formula, space group, experiment, method, result
NaFeO₂, "Fd3̄m, cubic", "NaFeO2 (R-3m): saturation moment per atom 1.25 μB (in a saturating field, pulsed-field magnetization to 25 T); NaFeO2 (β, Pna21): ordered moment 4.2 μB (for Fe, 290 K)", r2SCAN+U, largest local moment 4.02 μ_B; spontaneous magnetization 0.00 T; E(lowest non-FM order) − E(FM) -2 meV per magnetic atom
TlI, Cmcm, band gap 2.8 eV, G0W0 with spin-orbit coupling, calculated band-gap energy 2.82 eV
Cu₂Be, "P3̄m1, trigonal", -, r2SCAN, E_form -0.01 eV atom⁻¹
AgSe2, Pnnm, -, isotropic Eliashberg theory in PBEsol, isotropic Eliashberg Tc 1.4 K